BaGd₂ZnO₅ (space group Pnma)
functional: RPBE
cell volume per atom: 15 A^3/atom
experiment: volume = 14.36 Å³/atom (diffraction)

1T-SnSe₂ (space group P3̄m1)
functional: vdW-DF-cx
cell volume per atom: 26 A^3/atom
experiment: volume = 25.74 Å³/atom (diffraction)

defect chalcopyrite CdIn₂Te₄ (space group I4̄)
functional: PBE0
cell volume per atom: 36 A^3/atom
experiment: volume = 34.10 Å³/atom (diffraction)

Ag₃PO₄ (space group P4̄3n)
functional: vdW-DF3-opt2
cell volume per atom: 14 A^3/atom
experiment: volume = 13.68 Å³/atom (diffraction)

B2 CoAl (space group Pm-3m)
functional: revTPSS
cell volume per atom: 11 A^3/atom

cubic V₃Si
functional: PET-OMat (a learned potential that was trained on PBE), at its own relaxed structure and not DFT's
cell volume per atom: 13 A^3/atom
experiment: volume = 13.30 Å³/atom (diffraction)

A15 Cr3Ga (space group Pm-3n)
functional: r2SCAN0
cell volume per atom: 16 A^3/atom
experiment: volume = 12.58 Å³/atom (diffraction)

Cs₂AgF₄ (space group Cmce)
functional: vdW-DF3-opt2
cell volume per atom: 21 A^3/atom
experiment: Cs2AgF4 (I4/mmm): volume = 21.27 Å³/atom (diffraction)

L12 NbRh₃
functional: vdW-DF-cx
cell volume per atom: 14 A^3/atom
experiment: volume = 14.43 Å³/atom (diffraction)

hexagonal CrH (space group P6₃/mmc)
functional: LAK
cell volume per atom: 8 A^3/atom

hexagonal Laves phase CaMg₂
functional: B3LYP
cell volume per atom: 29 A^3/atom
experiment: volume = 28.74 Å³/atom (293 K, diffraction)

Sr₂SnSe₅ (space group P2₁2₁2)
functional: DFT-LDA
cell volume per atom: 25 A^3/atom
experiment: volume = 26.77 Å³/atom (293 K, diffraction)

KCN (space group Pmmn)
functional: B3LYP
cell volume per atom: 24 A^3/atom

B1 KF
functional: PET-OMATPES (a learned potential that was trained on r2SCAN), at its own relaxed structure and not DFT's
cell volume per atom: 19 A^3/atom
experiment: volume = 19.11 Å³/atom (diffraction)

scheelite-type BaMoO₄ (space group I4₁/a)
functional: r2SCAN+D3
cell volume per atom: 17 A^3/atom
experiment: volume = 16.67 Å³/atom (298 K, diffraction)

HgSb₄S₈ (space group C2/c)
functional: r2SCAN-L
cell volume per atom: 26 A^3/atom
experiment: volume = 24.64 Å³/atom (diffraction)

TlCr5Se8 (space group C2/m)
functional: LAK
cell volume per atom: 23 A^3/atom
experiment: volume = 20.76 Å³/atom (diffraction)

Mn4Nb2O9 (space group P-3c1)
functional: revPBE+D3
remark: D3 may have made this false
cell volume per atom: 12 A^3/atom
experiment: volume = 10.96 Å³/atom (diffraction)

KI (space group Fm-3m)
functional: r2SCANh
cell volume per atom: 45 A^3/atom
experiment: volume = 44.09 Å³/atom (diffraction)

L10 TiRh
functional: revTPSS
cell volume per atom: 15 A^3/atom
experiment: volume = 14.95 Å³/atom (diffraction)

roquesite (CuInS₂)
functional: RPBE
cell volume per atom: 23 A^3/atom
experiment: volume = 21.04 Å³/atom (diffraction)

O'3-NaNiO₂ (space group C2/m)
functional: revPBE
cell volume per atom: 11 A^3/atom
experiment: volume = 9.98 Å³/atom (diffraction)

spinel ZnCo₂O₄
functional: LAK
cell volume per atom: 10 A^3/atom

CuSCN (space group Pbca)
functional: optB86b-vdW
cell volume per atom: 16 A^3/atom
experiment: volume = 16.53 Å³/atom (diffraction)